Simulation summary

Task: estimate the DFT-PBE result for rhombohedral CsGeBr3 (space group R3m) (+2% biaxial strain in (0001), no Poisson relaxation) (remark: without LO-TO splitting).
Answer: top zone-centre optical mode 182 cm^-1
Measurements on unstrained CsGeBr3 (R3m) find a highest zone-centre phonon of 160 cm⁻¹ (powder, unpolarised Raman).

Q: What does PET-OMat-S (machine-learned potential) give for 2H-NiAgO2 (space group P63/mmc) (remark: without LO-TO splitting)?
A: The top zone-centre optical mode is 572 cm^-1.

Task: estimate the MACE-MPA-0 (machine-learned potential) result for PbMgK2O4 (space group F-43m) (remark: without LO-TO splitting).
Answer: top zone-centre optical mode 780 cm^-1

Q: What does DFT-PBE give for NiAs2 (space group C2/c) (+2% uniaxial strain parallel to [001]) (remark: without LO-TO splitting)?
A: The top zone-centre optical mode is 299 cm^-1.

Q: What does MACE-MPA-0 (machine-learned potential) give for Zn2CuO3 (space group P3m1) (remark: without LO-TO splitting)?
A: The top zone-centre optical mode is 461 cm^-1.

Q: What does DFT-PBE give for Sn3SiGe4 (space group P3m1) (-0.5% equibiaxial strain in (11-20)) (remark: without LO-TO splitting)?
A: The top zone-centre optical mode is 348 cm^-1.

Task: estimate the GFN1-xTB (tight binding) result for SiGe (space group P3m1) (+0.75% equibiaxial strain in (0001)) (remark: without LO-TO splitting).
Answer: top zone-centre optical mode 384 cm^-1
Experimentally, Si0.5Ge0.5 (diamond-type random alloy, Fd-3m) has a highest zone-centre phonon of 490 cm⁻¹ (film, 300 K, Raman scattering).

Q: What does DFT-PBEsol give for K4Ag2AsBi (space group Amm2) (-1.5% equibiaxial strain in (001)) (remark: without LO-TO splitting)?
A: The top zone-centre optical mode is 212 cm^-1.

Task: estimate the DFT-PBEsol result for ZrS2 (space group Pca21) (remark: without LO-TO splitting).
Answer: top zone-centre optical mode 377 cm^-1
Experimentally, ZrS2 (P-3m1) has a highest zone-centre phonon of 335 cm⁻¹ (Raman at room temperature).

Task: estimate the DFT (LDA) result for NiAs-type NiS (+1% uniaxial strain parallel to [1-100]) (remark: without LO-TO splitting).
Answer: top zone-centre optical mode 309 cm^-1
In the lab, unstrained NiS (R3m) shows a highest zone-centre phonon of 370 cm⁻¹ (Raman).

Task: estimate the DFT-PBEsol result for a sheet of MoS2 (uniaxially strained in-plane by +1.6%, normal to a shortest lattice vector) (remark: without LO-TO splitting).
Answer: top zone-centre optical mode 469 cm^-1

Task: estimate the MACE-MPA-0 (machine-learned potential) result for Zr4TiO10 (space group I4/mmm) (remark: without LO-TO splitting).
Answer: top zone-centre optical mode 657 cm^-1

Q: What does PET-OMAD-S (machine-learned potential) give for Ga3InSb2N6 (space group P3m1) (remark: without LO-TO splitting)?
A: The top zone-centre optical mode is 686 cm^-1.

Task: estimate the MACE-MPA-0 (machine-learned potential) result for In2Zr3Na3C2 (space group P-4m2) (remark: without LO-TO splitting).
Answer: top zone-centre optical mode 453 cm^-1

Task: estimate the MACE-MPA-0 (machine-learned potential) result for CuO (space group P42/mmc) (remark: without LO-TO splitting).
Answer: top zone-centre optical mode 459 cm^-1
In experiments on CuO (monoclinic tenorite, C2/c), the highest zone-centre phonon is 633.5 cm⁻¹ (powder, in situ Raman).

Q: What does PET-MAD-S 1.6 (machine-learned potential) give for La2Au2GeIn (space group P3m1) (remark: without LO-TO splitting)?
A: The top zone-centre optical mode is 165 cm^-1.

Q: What does DFT-r2SCAN give for WO3 (space group Pm-3m) (+0.8% equibiaxial strain in (001)) (remark: without LO-TO splitting)?
A: The top zone-centre optical mode is 584 cm^-1.

Q: What does PET-OMAD-S (machine-learned potential) give for Zn2AsBr (space group R3m) (+1.5% uniaxial strain parallel to [11-20]) (remark: without LO-TO splitting)?
A: The top zone-centre optical mode is 268 cm^-1.

Q: What does PET-OMat-S (machine-learned potential) give for CoZrSi2 (space group Pmn21) (remark: without LO-TO splitting)?
A: The top zone-centre optical mode is 419 cm^-1.

Task: estimate the rVV10 result for TaMoTe4 (space group P-6m2) (remark: without LO-TO splitting).
Answer: top zone-centre optical mode 260 cm^-1

Task: estimate the DFT-PBE result for AlB2-type YB2 (+2.4% biaxial strain in (0001), no Poisson relaxation) (remark: without LO-TO splitting).
Answer: top zone-centre optical mode 571 cm^-1

Q: What does DFT-PBEsol give for GaSe (space group I4/mcm) (remark: without LO-TO splitting)?
A: The top zone-centre optical mode is 274 cm^-1.
Experimentally, GaSe (ε, P-6m2) has a highest zone-centre phonon of 308.6 cm⁻¹ (298 K, A1' mode, Raman).

Task: estimate the PET-OMat-S (machine-learned potential) result for Y2Sc5N7 (space group R-3m) (remark: without LO-TO splitting).
Answer: top zone-centre optical mode 612 cm^-1

Q: What does PET-OMat-S (machine-learned potential) give for LiAg2PS4 (space group I-42m) (remark: without LO-TO splitting)?
A: The top zone-centre optical mode is 479 cm^-1.